Simulation summary

Compound & Space group & System & Theory & Remark & Result & expt. \\
\hline
AlIn₃Sb₂As₂ & C2 & - & LDA & - & enthalpy of formation -0.19 eV per atom & - \\
ZrTi2Se6 & R-3 & +4.5% biaxial strain in the (0001) plane, other dimensions held & rVV10 & without LO-TO splitting & highest phonon wavenumber at q = 0 (without LO–TO splitting) 229 1/cm & - \\
Bi₄Sb₂Se₃ & P3̄m1 & using the Bi₄As₂Se₃ cell parameters & HSE06+D3 & - & lowest zone-center optical phonon frequency (negative if imaginary) 23.55 1/cm & - \\
BaSb & P-62m & - & HSE06 & - & calculated band gap E_g 0.73 eV & - \\
H₂SO₄ & C2/c & 6 GPa & HSE06+D3(BJ) & - & average volume per atom 8.8 Å³ per atom & H2SO4 (C2/c) at ambient pressure: volume 11.15 Å³/atom (diffraction) \\
CsRbAu2Cl2F4 & Cm & - & PET-MAD-S 1.6 (machine-learned potential) & - & polycrystalline shear modulus in the Voigt-Reuss-Hill approximation 5.75 GPa; VRH-averaged elastic modulus E 15.10 GPa; maximum zone-centre phonon frequency ω_max of the modelled cell 583.2 1/cm; E_mix (ref. CsAuClF₂ and RbAuClF₂, both C2/m) 0.733 meV atom⁻¹; Poisson's ratio (Voigt–Reuss–Hill average) 0.314; polycrystalline longitudinal elastic wave velocity v_l 2.066 km/s & - \\
TaCoNi & Imma & - & LDA & - & density of states within about 0.4 eV of the Fermi energy 1.236 states/eV per atom & - \\
ordered ScZn₀.₇₅Mg₀.₂₅ & R3̄m & - & PBEsol & without LO-TO splitting & highest phonon wavenumber at q = 0 (without LO–TO splitting) 287 1/cm & - \\
SnNa₂TeO₆ & R3 & -1% uniaxial strain parallel to [0001] & HSE06+BSE & - & binding energy of the first direct exciton 0.858 eV; refractive index at 589 nm including excitonic effects 1.913 & - \\
Ga₂ZnSeSTe₂ & P1 & - & r²SCAN & without LO-TO splitting & highest phonon wavenumber at q = 0 (without LO–TO splitting) 319 1/cm & - \\
Ba₂H₃Br & P3̄m1 & shear strain of +1.5% between the [112̄0] and [11̄00] directions & PBEsol & - & E_strained − E_unstrained 0.326 meV atom⁻¹; τ 0.336 GPa & - \\
W₃Ta₅ & P4/mmm & - & HSE06 & - & density of states within about 0.2 eV of the Fermi energy 0.751 states/eV per atom & - \\
CoRuTa & P6₃/mmc & +3% uniaxial strain parallel to [0001] & MACE-MPA-0 (machine-learned potential) & - & E_strained − E_unstrained 13.04 meV atom⁻¹; tension-positive uniaxial stress 9.627 GPa & - \\
TmBi2O4Br & P4/mmm & -1.5% biaxial strain in the (001) plane & MACE-MPA-0 (machine-learned potential) & - & average volume per atom 17.2 Å³ per atom & unstrained TmBi2O4Br (P4/mmm): volume 16.95 Å³/atom (diffraction) \\
TaNi6Cd & P4/mmm & - & PET-OMat-S (machine-learned potential) & without LO-TO splitting & highest phonon wavenumber at q = 0 (without LO–TO splitting) 249 1/cm & - \\
Hg₂Cu₄SiGeS₈ & Pm & - & r²SCAN & - & average volume per atom 19.6 Å³ per atom & - \\
ZnAg₂GeS₂Te₂ & Fmm2 & - & PBEsol & - & average volume per atom 25.0 Å³ per atom & - \\
Cu₄AuSb & F4̄3m & - & r²SCAN+SOC & - & density of states within about 0.2 eV of the Fermi energy 0.207 states/eV per atom & - \\
Ti₂Sc₂O₇ & C2/m & - & AM05 & - & enthalpy of formation -3.38 eV per atom & - \\
RuZr₂HfN₄ & I4/mmm & - & PET-OMat-S (machine-learned potential) & - & elastic tensor component C44 88.06 GPa; Poisson's ratio (Voigt–Reuss–Hill average) 0.312; polycrystalline longitudinal elastic wave velocity v_l 6.427 km/s; transverse wave speed c_T in a polycrystalline solid 3.360 km/s; Debye temperature (elastic) 494.3 K & - \\
SbS2 & C2/m & -0.5% biaxial strain in the (001) plane & rVV10 & - & lowest zone-center optical phonon frequency (negative if imaginary) 42.19 1/cm & - \\
YBaF₅ & P4/mmm & -2.25% biaxial strain parallel to (001), zero out-of-plane strain & AM05 & - & calculated band gap E_g 6.69 eV & - \\
AlTi₄C₂Se & P6̄m2 & - & PBEsol & - & lowest zone-center optical phonon frequency (negative if imaginary) 121.5 1/cm; phonon-limited in-plane resistivity ρ_ab at room temperature 13.31 micro-ohm cm; 300 K lattice-scattering resistivity along c 34.23 micro-ohm cm; e-ph coupling constant 0.128; electron MFP at room temperature 16.20 nm & - \\
ScBi₃Se₃Te₃ & R3m & - & optPBE-vdW & - & electron effective mass 0.21 m_0 & - \\
Mg₂CaSe₃ & Immm & using the CaMg₂S₃ cell parameters & evGW0@r²SCAN & - & calculated band gap E_g 3.87 eV & - \\
AuPd₂La & R3̄m & - & PBEsol & - & room-temperature resistivity 19.8 micro-ohm cm & - \\
ZrSrO₃ & Pnma & (001)-plane biaxial strain: +2% & evGW0@r²SCAN & - & calculated minimum direct band gap 5.497 eV & - \\
ZnAgZr₂ & P4/mmm & - & HSE12s & - & density of states within about 0.2 eV of the Fermi energy 0.764 states/eV per atom; average Fermi velocity 3.885 10⁵ m/s & - \\
Y₂OS₂ & Ibam & - & PBEsol & doubtful & orientationally averaged electronic relative permittivity ε_r,∞ 6.596; polarization-averaged long-wavelength refractive index 2.568 & - \\
Ga₂Sc₆N & Fm3̄m & (001)-plane biaxial strain: +1% & PBEsol & - & phonon-limited in-plane resistivity ρ_ab at room temperature 53.47 micro-ohm cm; 300 K lattice-scattering resistivity along c 53.58 micro-ohm cm; e-ph coupling constant 0.290; electron MFP at room temperature 4.547 nm & - \\
LaSeCl & Pnma & - & SevenNet-l3i5 (machine-learned potential) & - & average volume per atom 25.6 Å³ per atom & - \\
Ni₂CoPtGe₂ & P4mm & - & PBEsol & - & average volume per atom 12.7 Å³ per atom & - \\